First-principles data

crystal; symmetry; system; theory; remark; result; measured
NbIr3; Pm-3m; at 2 GPa; DFT-HSE06; -; wavenumber of the lowest-lying optical phonon at the Brillouin zone centre (negative if imaginary) 143.7 cm^-1; -
InZn; C2/m, No. 12; -; DFT (LDA); -; theoretical bandgap 0.0 eV; -
Al6As4PSb; P3m1, No. 156; same cell size and shape as Ga6PAs4Sb; DFT-r2SCAN; -; wavenumber of the lowest-lying optical phonon at the Brillouin zone centre (negative if imaginary) 41.85 cm^-1; -
Ca2Sb2Sr; P-3m1, No. 164; -; DFT-PBEsol; -; average electron effective mass 0.54 m0; -
Se2TeY2; P-3m1, No. 164; same cell size and shape as Y2S2Te; DFT-HSE06; -; theoretical bandgap 1.8 eV; -
CdCuSb2; Amm2, No. 38; -; HISS+SOC; -; "mean density of states in a window of roughly ±0.2 eV centred on E_F 0.261 states/eV per atom; mean Fermi speed 11.94 10⁵ m/s"; -
Ag3K3Sb2; R-3m, No. 166; -; DFT-r2SCAN; -; theoretical bandgap 1.5 eV; -
magnesium thiogallate; Cmcm, No. 63; -; DFT-PBEsol; -; volume per atom 17 Å³/atom; MgGa2S4 (C2/c): volume 20.81 Å³/atom (diffraction)
CoGaLa2Sb; P4/mmm, No. 123; -; MACE-MPA-0 (machine-learned potential); -; volume per atom 26 Å³/atom; -
Nb3Ru2Cu; P4/mmm; -; DFT-PBEsol; without LO-TO splitting; ω_max(Γ) 199 cm^-1; -
Cd2AlBiO6; R3; -; DFT-PBEsol; -; average electron effective mass 0.15 m0; -
B3N2P; Imm2, No. 44; +1.2% isotropic strain within the (100) plane; r2SCANh; -; theoretical bandgap 1.3 eV; -